Simulation summary

Within r2SCAN+U, TlFeO4C in P6_3 is found to have a calculated minimum direct energy gap of 2.14 eV. WZn3O6 in R3 was studied in r2SCAN meta-GGA, where its formation enthalpy equals -1.9 eV/atom. Within r2SCAN+rVV10, Zr2PtSb4 in Pm is found to have an atomic volume of 23 Å^3/atom. As measured, Li3P (P63/mmc) has a volume of 14.63 Å³/atom (167 K, diffraction). Within r2SCAN meta-GGA, Na3As-type Li3P is found to have an atomic volume of 15 Å^3/atom. Sc2Ge5 in R-3m was studied in r2SCAN meta-GGA, where its formation enthalpy equals -0.4 eV/atom. AuMgSb in F-43m was studied in r2SCAN+rVV10, where its ρ_calc equals 8.49 g cm⁻³, its ΔE vs. competing phases equals -69 meV/atom, its cohesive energy (E_coh) equals 3.27 eV/atom and its DOS at the Fermi level equals 0.13 per eV per atom. The (041) surface of BiICl2 in Cmcm was studied in r2SCAN+rVV10, where its surface formation energy equals 0.2 J/m^2. Al2MnNiO6 in R3 was studied in r2SCAN+U, where its site magnetic moment (max.) equals 2.67 μB, its Js equals 0.13 T and its magnetic energy difference ΔE = E_other − EFM (lowest-energy other order) equals -4 meV per magnetic atom. Al5Ru2Fe4Nb in P2/m was studied in r2SCAN meta-GGA, where its formation enthalpy equals -0.4 eV/atom. Within r2SCAN meta-GGA, Ga3Cu8Ti5 in Pm-3m is found to have a compression modulus of 146 GPa. Within r2SCAN+U, PtNiGeO5 in P1 is found to have a net magnetization of 0.0 Bohr magnetons per atom. Within r2SCAN+rVV10, ZnAl2SnO6 in Pc is found to have an atomic volume of 10 Å^3/atom. Within r2SCAN meta-GGA, NiCs2As2 in Cmcm is found to have a ρ_calc of 4.34 g cm⁻³, a ΔE vs. competing phases of 239 meV/atom, a cohesive energy (E_coh) of 2.65 eV/atom and a DOS at the Fermi level of 0.41 per eV per atom. Tl2BaGeTe4 in I-42m was studied in r2SCAN meta-GGA, where its atomic volume equals 36 Å^3/atom. RuFe7O12 in R3 was studied in r2SCAN+U, where its ρ_calc equals 5.56 g cm⁻³, its ΔE vs. competing phases equals 40 meV/atom and its DOS at the Fermi level equals 0.21 per eV per atom. VCu3O6 in C2/c was studied in r2SCAN meta-GGA (remark: the magnetic order is undecided), where its net magnetization equals 0.0 Bohr magnetons per atom. Within DFT (PBEsol), the (111) surface of NiPd2CuAu4 in P4/mmm is found to have a work function of 5.1 eV. IrMg3O5 in Pmn2_1 was studied in PET-OMat, harmonic, on a structure that the potential relaxed and DFT didn't, where its lowest zone-center optical phonon frequency (MLIP, imaginary shown as negative) equals 23 cm⁻¹, its highest Γ-point phonon frequency without LO-TO splitting (machine-learning potential) equals 741 cm⁻¹, its lowest vibrational wavenumber among modes that double the unit cell (machine-learned force field, negative when imaginary) equals 9 cm⁻¹, its wavenumber of the largest imaginary mode from a machine-learned force field (written as negative, 0 if absent) equals 0 cm⁻¹, its upper limit of the phonon spectrum predicted by an ML potential equals 741 cm⁻¹ and its average vibrational frequency calculated with a machine-learned force field equals 380 cm⁻¹. the AlNi4Si3(10-11) surface in R3 (no spin) was studied in r2SCAN meta-GGA, where its surface formation energy equals 1.3 J/m^2. FeNiGe in P63/mmc was studied in r2SCAN meta-GGA, where its shear modulus G equals 52 GPa and its Young's modulus (Y) equals 142 GPa. Within r2SCAN+D4, the Ag2Ti(0001) surface in P-3m1 is found to have a surface formation energy of 1.0 J/m^2. Within r2SCAN meta-GGA, Ce3EuErN5 in P-1 is found to have a ρ_calc of 8.48 g cm⁻³, a ΔE vs. competing phases of 15 meV/atom and a DOS at the Fermi level of 0.69 per eV per atom. Within r2SCAN meta-GGA, AlHfVO6 in P21/m is found to have a calculated bandgap of 2.9 eV. TiGaN2 in P3m1 was studied in r2SCAN meta-GGA, where its ρ_calc equals 5.56 g cm⁻³, its ΔE vs. competing phases equals 385 meV/atom, its cohesive energy (E_coh) equals 5.19 eV/atom and its DOS at the Fermi level equals 0.23 per eV per atom. Ca2BaO3 in I4/mmm was studied in r2SCAN meta-GGA, where its formation enthalpy equals -2.9 eV/atom. Within r2SCAN+U, Cr(BF4)F2 in P21/m (remark: the magnetic order is undecided) is found to have a site magnetic moment (max.) of 2.42 μB, a Js of 0.32 T and a magnetic energy difference ΔE = E_other − EFM (lowest-energy other order) of 0.0 meV per magnetic atom. Sn3SbAs in P21/m was studied in r2SCAN+rVV10, where its formation enthalpy equals 0.0 eV/atom. SnIrZr2 in C2/m was studied in r2SCAN meta-GGA, where its ρ_calc equals 9.67 g cm⁻³, its ΔE vs. competing phases equals 41 meV/atom, its cohesive energy (E_coh) equals 6.21 eV/atom and its DOS at the Fermi level equals 0.53 per eV per atom. Within r2SCAN meta-GGA, AlIn2N2 in I-4m2 is found to have a ρ_calc of 6.24 g cm⁻³, a ΔE vs. competing phases of 242 meV/atom, a cohesive energy (E_coh) of 4.04 eV/atom and a DOS at the Fermi level of 0.15 per eV per atom. Ir5Ni3Ba2 in Pmc2_1 was studied in r2SCAN meta-GGA (remark: the magnetic order is undecided), where its net magnetization equals 0.1 Bohr magnetons per atom. Experimentally, ZnO (P63mc) has a saturation moment per atom of 0.0045 μB (298 K, defect-induced magnetism, 480 nm thick film, maximum versus thickness; bulk is diamagnetic, SQUID magnetometry). B1 ZnO was studied in DFT (PBEsol), where its net magnetization equals 0.0 Bohr magnetons per atom. the VHf4C3As2(10-12) surface in P-3m1 was studied in DFT (PBEsol), where its work function equals 4.1 eV.